{"compound": "(11-20) hexagonal Hf1 N2 W1 surface", "space_group": "No. 187", "system": "film thickness 3.7 Å", "method": "PBE", "calculated band gap [eV]": 0.00}
{"compound": "diamond cubic Si", "space_group": "Fd-3m", "system": "(001) surface, 13.6 Å film, hydrogen-capped", "method": "PBE", "ionization energy [eV]": 4.93}
{"compound": "cubic Li3 S4 V1", "space_group": "No. 215", "method": "BLYP", "volume [Å³/atom]": 28.0}
{"compound": "wurtzite InSb", "space_group": "No. 186", "method": "r2SCAN", "remark": "doubtful: the gap is so narrow that the bands may be crossed or inverted", "calculated smallest direct gap [eV]": 0.050, "observed": "InSb (sphalerite, F-43m): band gap 0.17 eV (300 K, direct)"}
{"compound": "NiSi2", "space_group": "Fm-3m", "system": "(111) surface, 12.6 Å film", "method": "PBE", "work function [eV]": 4.59, "observed": "NiSi2 (Fm-3m): work function 5.03 eV"}
{"compound": "monoclinic ordered InTe0.5Se0.5", "space_group": "No. 8", "system": "nanosheet, 1L", "method": "HSE06@PBE", "calculated band gap [eV]": 2.07}
{"compound": "tetragonal Ag1 Ga1 Te2", "space_group": "No. 122", "method": "SevenNet-l3i5+D3(BJ) (machine-learned potential)", "volume [Å³/atom]": 30.2, "observed": "volume 29.51 Å³/atom (diffraction)"}
{"compound": "monoclinic Na1 S1 Se1 Y1", "space_group": "No. 8", "method": "PBEsol", "volume [Å³/atom]": 23.5}
{"compound": "orthorhombic Ge2 Ni1 Ti1", "space_group": "No. 31", "method": "PET-OMat-S (machine-learned potential)", "remark": "without LO-TO splitting", "highest zone-center phonon frequency [cm-1]": 295}
{"compound": "ReAg2Cl6", "space_group": "R-3", "system": "sheet, 1 layer", "method": "LDA", "ionization energy [eV]": 6.33}
{"compound": "Sb4Se3S3", "space_group": "Cm", "method": "PBEsol+D3", "energy of mixing from Sb2S3 and Sb2Se3 in the R-3m structure [meV/atom]": 7.136}
{"compound": "(001) monoclinic ordered Ge0.5Si0.5O2 surface", "space_group": "No. 14", "system": "film thickness 7.1 Å", "method": "HSE06@PBE", "calculated smallest direct gap [eV]": 4.858}
{"compound": "Ga2AlN3", "space_group": "I-4m2", "method": "r2SCAN", "volume [Å³/atom]": 11.1}
{"compound": "theta-Al2O3", "space_group": "No. 12", "system": "neutral missing aluminum atom (V_Al) (6-fold site), O-rich limit, 30-atom supercell", "method": "MACE-MPA-0+D3(BJ) (machine-learned potential)", "formation energy [eV]": 4.91}
{"compound": "rhombohedral ordered Ga0.25Al0.75Sb", "space_group": "No. 160", "method": "PBEsol", "calculated widest gap near the Fermi level [eV]": 0.556, "calculated gap between filled and empty levels [eV]": 0.556}
{"compound": "(100) B31 NiSi surface", "system": "film thickness 5.2 Å", "method": "PBE", "work function [eV]": 4.90, "observed": "NiSi (Pnma): work function 4.84 eV"}
{"compound": "alpha-PbO2-type SnO2", "space_group": "Pbcn", "system": "(001) surface, 13.1 Å film", "method": "LDA", "ionization energy [eV]": 7.55, "observed": "SnO2 (P42/mnm): ionisation energy 8.6 eV"}
{"compound": "AlNO4", "space_group": "P21", "system": "(100) surface, 7.8 Å film", "method": "PBE0@PBE", "ionization energy [eV]": 9.85}
{"compound": "hexagonal C2 Si1 Ti1", "space_group": "No. 186", "method": "PBE", "calculated band gap [eV]": 1.03}
{"compound": "MoNiP", "space_group": "P-62m", "system": "neutral P vacancy (3-fold site), 27-atom cell", "method": "PBEsol", "mean outward shift of the defect site's first shell of neighbours [Å]": 0.003, "largest shift of a host atom [Å]": 0.091}
{"compound": "Mg6As3P", "space_group": "R-3m", "method": "PBEsol", "remark": "doubtful", "mean electronic relative permittivity": 9.615, "long-wavelength refractive index (mean over directions)": 3.101}
{"compound": "Mg2Y Laves phase", "system": "neutral yttrium-on-magnesium antisite defect (Y_Mg) (site 1 of 2), supercell size: 36 atoms", "method": "optB88-vdW", "density of states within about 0.4 eV of the Fermi level [states/eV per atom]": 1.125}
{"compound": "In", "system": "(110) film, about 13 Å thick, with Ag for the outermost In", "method": "PW91", "work function [eV]": 4.16}
{"compound": "(010) orthorhombic Ge2 Si2 V1 W1 surface", "space_group": "No. 65", "system": "film thickness 16.1 Å", "method": "PBE", "mean distance to the nearest neighbour [Å]": 2.586, "distance between the film's outermost nuclei [Å]": 15.25, "shortest distance between two atoms [Å]": 2.407}